Simulation summary

According to GGA-PBEsol, Ca<sub>3</sub>AsSb [Pm-3m, cubic] has a highest zone-centre vibration of the computed cell of 328.3 cm⁻¹. In the lab, GeS0.5Se0.5 (alloy, Pnma) shows an ionisation energy of 5.6 eV (XPS). According to HSE06@PBE, a two-dimensional structure of ordered GeS<sub>0.5</sub>Se<sub>0.5</sub> [P2<sub>1</sub>/m, monoclinic] (thickness of 2 layers) has an ionization energy of 5.1 eV. At the PW91 level, Na<sub>4</sub>HF<sub>3</sub> [Pm-3m, cubic] shows a bulk modulus of 41 GPa. According to GGA-PBEsol, ordered Si<sub>0.25</sub>Ge<sub>0.75</sub> [Cmcm, orthorhombic] has a calculated band gap of 0.3 eV. According to GGA-PBE, the (11-20) surface of AlB2-type TiB<sub>2</sub> [P6/mmm, hexagonal] (9.1 Å thick film) (remark: doubtful: it includes the strain energy of another functional's geometry) has a surface energy of 4.1 J/m². At the r²SCAN level, a nitrogen-for-oxygen substitution (NO) (site 1 of 4) in CuCdMg<sub>4</sub>O<sub>6</sub> [P2/m, monoclinic] (x_N = 16.7%) shows a largest spin moment on one atom of 0.667 μB. At the GGA-PBE level, Li substituting for Mg in InGaMgO4 [R3m] (1 in 4) shows a substitution energy of 3.7 eV. According to PET-OMat-S (machine-learned potential), the (100) surface of CoCu2 [I4/mmm] (4.9 Å film) has a surface energy of 1.9 J/m². At the PET-OMat-S (machine-learned potential) level, YCl [R-3m, rhombohedral] (remark: doubtful: it includes the strain energy of another functional's geometry) shows a formation energy of -1.6 eV per atom. According to r²SCAN, Ti2ZrCN2 [I4mm] has a density of states within about 0.2 eV of the Fermi level of 0.326 states/eV per atom. According to GGA-PBE, Ga<sub>6</sub>PN<sub>5</sub> [P31m, trigonal] has a hole mass (harmonic mean over directions) of 0.370 m_e, a shear modulus (Hill average) of 88.01 GPa, a Young's modulus (Hill average) of 220.1 GPa, a highest zone-centre vibration of the computed cell of 624.5 cm⁻¹, an energy of mixing from GaP and GaN in the P3m1 structure of 102.8 meV/atom and a Poisson's ratio (Hill average) of 0.250. According to r²SCAN, a neutral rhodium vacancy (VRh) in Al<sub>2</sub>RhLi [Fm-3m, cubic] (32-atom simulation cell) has a mean outward shift of the defect site's first shell of neighbours of 0.056 Å and a largest shift of a host atom of 0.056 Å. At the GGA-PBE level, ordered Hf<sub>0.25</sub>Ti<sub>0.75</sub>N [C2/m, monoclinic] shows a density of states within about 0.2 eV of the Fermi level of 0.422 states/eV per atom. At the PBEsol+D3(BJ) level, the (010) surface of Al<sub>2</sub>B<sub>2</sub>As<sub>3</sub>Sb [Cm, monoclinic] (9.3 Å thick film) (remark: doubtful: it includes the strain energy of another functional's geometry) shows a surface energy of 1.0 J/m². According to GGA-PBEsol, the (100) surface of BiIn [P4/nmm, tetragonal] (4.9 Å thick film) has a surface energy of 0.4 J/m². At the revPBE level, a neutral carbon vacancy (VC) in AgMo<sub>2</sub>KC<sub>2</sub> [P-6m2, hexagonal] (24-atom simulation cell) shows a density of states within about 0.4 eV of the Fermi level of 0.677 states/eV per atom. At the r²SCAN level, GaRbS<sub>2</sub> [C2/c, monoclinic] shows a volume of 29 Å³ per atom. At the revPBE level, RuCoPtNi [P4mm] shows a density of states within about 0.4 eV of the Fermi level of 1.290 states/eV per atom, a spin polarisation near the Fermi level of -13.89 % and a largest spin moment on one atom of 1.266 μB. At the PET-OMAD-S+D3(BJ) (machine-learned potential) level, a gallium-for-tin substitution (GaSn) (site 2 of 2) in ordered Sn<sub>0.75</sub>Ge<sub>0.25</sub>O<sub>2</sub> [Cmmm, orthorhombic] (1-in-6 replacement) shows a substitution energy of 1.3 eV. At the MACE-MPA-0 (machine-learned potential) level, FeAg3 [Pm-3m] (remark: not the ground state) shows a bulk modulus of 95 GPa. According to optB88-vdW, a two-dimensional structure of WNbS<sub>2</sub>Se<sub>2</sub> [Cm, monoclinic] (thickness of 2 layers) has a density of states within about 0.2 eV of the Fermi level of 0.525 states/eV per atom. At the rev-vdW-DF2 level, neutral molybdenum on the selenium site (MoSe) (next to 3 Mo) in ordered W<sub>0.5</sub>Mo<sub>0.5</sub>Se<sub>2</sub> [P-6m2, hexagonal] (24-atom simulation cell) shows a net spin moment of the cell of 2.003 μB and a largest spin moment on one atom of 1.513 μB. According to GGA-PBEsol, a neutral O vacancy (site 1 of 2) in MgZnSn2O6 [R3] (40-atom cell) has a mean outward shift of the defect site's first shell of neighbours of 0.028 Å and a largest shift of a host atom of 0.255 Å. At the GGA-PBE level, a (10-10) slab of Sn<sub>2</sub>CuAu (thickness ≈ 7 Å, Bi substituted for the outermost Sn) (remark: doubtful) shows a density of states within about 0.2 eV of the Fermi level of 0.376 states/eV per atom. In experiments on WS2 (R3m), the ionisation energy is 5.74 eV (film, 1 layer). At the optB88-vdW level, a two-dimensional structure of tungstenite (WS<sub>2</sub>) [P6<sub>3</sub>/mmc, hexagonal] (thickness of 4 layers) shows an ionization energy of 5.4 eV. According to PBE+D3(BJ), a neutral S vacancy in Sn2SeS3 [P-3m1] (36-atom cell) has a calculated widest gap near the Fermi level of 0.459 eV and a calculated gap between filled and empty levels of 0.459 eV. According to GGA-PBE, MoSeTe [P6<sub>3</sub>mc, hexagonal] has an electron effective mass of 0.49 electron masses. At the GGA-PBE level, a (010) slab of CoTe<sub>2</sub> (slab thickness of about 9 Å) shows a density of states within about 0.2 eV of the Fermi level of 0.625 states/eV per atom. According to GGA-PBEsol, a two-dimensional structure of NbSe<sub>2</sub> has a work function of 5.6 eV. At the GGA-PBEsol level, the (010) surface of ordered Si<sub>0.5</sub>Ge<sub>0.5</sub> [Imm2, orthorhombic] (H-passivated thin film, t = 3.9 Å) shows an electron affinity of 3.0 eV. At the AM05 level, the (11-20) surface of Ga5As4Sb [R3m] (6.2 Å film) shows an electron affinity of 4.5 eV. In experiments on MoS2 (P63/mmc), the electron affinity is 4 eV. According to PBE+D3(BJ), a two-dimensional structure of rhombohedral MoS<sub>2</sub> (thickness of 3 layers) (remark: doubtful) has an electron affinity of 4.3 eV.